Computed values

Compound; Symmetry; Case; observed; Functional; Remark; Result
PbCdF₄; #123; +3% [110] uniaxial strain, lateral dimensions fixed; -; DFT-PBE; -; "harmonic average of the effective mass of holes over crystal directions 2.442 mₑ; strain-induced change in total energy 4.413 meV/atom; tension-positive uniaxial stress 3.527 GPa"
InGaP₂; #156; -; -; DFT-PBEsol; -; average volume per atom 22.7 Å³ per atom
ZrPd₆Ge₃Si₃; #187; -; -; DFT-r2SCAN; -; average volume per atom 15.8 Å³ per atom
Ge7Si3; R3m; -; -; DFT-PBEsol; doubtful; m_e* 0.04 mₑ
WS₂; #194; uniaxial strain ε = -1% along [112̄0]; unstrained WS2 (P63/mmc): highest zone-centre phonon = 438.3 cm⁻¹ (powder, 300 K, infrared reflectance); GFN1-xTB (tight binding); without LO-TO splitting; top zone-centre optical mode 452 1/cm
TaRuRhCo; #47; -; -; DFT-PBE; -; "DOS near E_F (about ±0.2 eV) 0.887 states/eV per atom; mean Fermi speed 3.848 10⁵ m/s"
Al₂NP; #164; -; -; DFT (LDA); -; "DOS near E_F (about ±0.2 eV) 0.298 states/eV per atom; mean Fermi speed 9.894 10⁵ m/s"
Y2In3Al2N7; R3m; -; -; PET-OMAD-S+D3(BJ) (machine-learned potential); -; "elastic tensor component C44 97.96 GPa; isotropic Poisson ratio (VRH) 0.276; longitudinal wave velocity of the polycrystalline aggregate 6.881 km s⁻¹; aggregate shear-wave velocity V_S 3.826 km s⁻¹; elastic-constant Debye temperature T_D 560.9 K"
TaNbSe₈; #89; -; -; DFT-PBEsol; -; "N(E_F) 0.253 states/eV per atom; Hill-averaged shear modulus G_H 37.46 GPa; E_VRH 91.72 GPa; elastic tensor component C11 123.8 GPa; elastic tensor component C12 28.14 GPa; elastic tensor component C13 14.64 GPa"
wolframite-type MgWO₄; -; -; -; DFT-r2SCAN; -; m_e* 2.33 mₑ
wurtzite InN; P63mc; -; "nanoindentation hardness = 8.8 GPa (295 K, nanoindentation on the basal faces), Debye temperature = 660 K (298 K); InN (P63mc): C44 = 55 GPa (film, grazing-incidence inelastic x-ray scattering)"; DFT-PBEsol; -; "elastic tensor component C44 47.86 GPa; isotropic Poisson ratio (VRH) 0.323; empirical Vickers hardness estimate 8.172 GPa; longitudinal wave velocity of the polycrystalline aggregate 5.480 km s⁻¹; aggregate shear-wave velocity V_S 2.800 km s⁻¹; elastic-constant Debye temperature T_D 374.6 K"
wurtzite AlSb; #186; -; AlSb (F-43m): highest zone-centre phonon = 319 cm⁻¹ (infrared reststrahlen reflectivity); BLYP; without LO-TO splitting; top zone-centre optical mode 298 1/cm
hexagonal Li₃P; #194; (0001) biaxial strain, ε = +3%; -; DFT-PBEsol; without LO-TO splitting; top zone-centre optical mode 487 1/cm
Zr₄S₅Se₃; -; 2D sheet; -; DFT-PBEsol; -; conduction band minimum below the vacuum level 5.30 eV
La₄Zr₃O₁₂; #148; applied [112̄0]–[0001] shear of +4.5%; -; DFT-PBEsol; -; m_e* 1.64 mₑ
Cd₄SeTe₃; #156; (0001) biaxial strain, ε = +1%; -; bond-order (force field); -; lowest zone-centre optic mode frequency (negative when imaginary) 34.18 1/cm
Ge₇Si; #25; under biaxial strain of +3% in the (100) plane, other dimensions fixed; -; GFN1-xTB (tight binding); -; "strain-induced change in total energy 19.58 meV/atom; mean in-plane normal stress in the tension-positive convention 4.015 GPa"
YbSnWO₆; #99; at a pressure of 9 GPa; -; DFT-PBEsol; -; volume change -4.439 %
PtPdFe₂; #47; -; -; PET-OMat-S (machine-learned potential); without LO-TO splitting; top zone-centre optical mode 225 1/cm
PbZnSeTe; R3m; -; -; MACE-MPA-0 (machine-learned potential); -; lowest zone-centre optic mode frequency (negative when imaginary) 19.80 1/cm
BaPbTi₂O₆; #25; under biaxial strain of +3% in the (001) plane, other dimensions fixed; -; DFT-PBEsol; -; "mean NN distance 2.059 Å; shortest Ba nearest-neighbour distance 2.798 Å; maximum distance from Ba to its first-shell neighbors 3.004 Å"
WTaSe2Te2; P3m1; at 8 GPa; -; rev-vdW-DF2; -; average volume per atom 20.9 Å³ per atom
PtCo₃Si₄; #146; -; -; RPBE; doubtful: it includes the strain energy of another functional's geometry; formation enthalpy -0.42 eV per atom
SrCaZr₂O₆; #225; -; -; DFT-PBEsol; -; "calculated density 4.830 g cm⁻³; mean NN distance 2.229 Å; cell parameter a 8.235 Å; average of the 6 shortest interatomic distances from the Zr site 2.059 Å"